DFT results

Task: estimate the PET-OMat-S (machine-learned potential) result for vanadium dioxide (VO₂) in P2₁/c, #14.
Answer: bulk modulus 214 GPa
Experimentally, it has a bulk modulus of 194 GPa (monoclinic M1, single crystal, 300 K, single-crystal XRD equation of state).

Q: What does DFT-PBEsol give for SnGe3O8 in Immm (-0.8% uniaxial strain along [010])?
A: The lattice parameter a is 5.968 Å, the cell parameter along the b axis is 6.294 Å, the lattice parameter c is 6.437 Å, the volumetric mass density is 6.382 g cm⁻³, the average distance from each atom to its closest neighbor is 1.905 Å and the minimum first-shell coordination distance d_min of O is 1.876 Å.